Simulation summary

formula & space group & system & functional & theoretical band-gap energy [eV] & lab value \\
\hline
Si4GeC3 & P-43m & -0.8% biaxial strain in the (001) plane & HSE06 & 0.0 & - \\
TaNbAsP & No. 8 & - & LDA & 0.0 & - \\
Al3InN2PAs & No. 8 & - & HSE06 & 0.0 & - \\
BiAlSb2S6 & No. 160 & - & optB88-vdW & 0.8 & - \\
ZnTe & F-43m & -2.4% uniaxial strain along [110] & LDA+SOC & 0.7 & unstrained ZnTe (F-43m): band gap = 2.39 eV (2 K) \\
Ti2CoAl8 & P4/mmm & - & HISS+SOC & 0.0 & - \\
Ti2Ni & No. 139 & +1.2% biaxial strain in the (001) plane & LDA & 0.0 & - \\
GaAl2P2Sb & No. 44 & on the lattice of GaAl2P2As & r2SCAN & 1.0 & - \\
rhombohedral LaAlO3 & No. 167 & -0.8% uniaxial strain along [0001] & HSE06 & 5.4 & unstrained LaAlO3 (rhombohedral perovskite, R-3c): band gap = 5.5 eV (single crystal, 300 K, VUV optical absorption) \\
Ba4SbTe2Br & No. 139 & - & DD-r2SCANH & 1.7 & - \\
SiO2 & No. 182 & +1.6% uniaxial strain along [0001] & HSE06 & 7.3 & unstrained SiO2 (phase not stated): band gap = 9.0 eV (300 K) \\
NbIrAgAl & F-43m & - & PBEsol & 0.0 & - \\
Sn2STeSe2 & No. 8 & - & DD-RSH-CAM & 2.4 & - \\
ordered Ta0.2Nb0.8N & No. 38 & on the lattice of TaW4N5 & HSE06 & 0.0 & - \\
ordered Ge0.75Si0.25O2 & No. 71 & on the lattice of Sn3SiO8 & SCAN+rVV10 & 0.4 & - \\
CaScTiPt2 & No. 119 & - & SCAN+rVV10 & 0.0 & - \\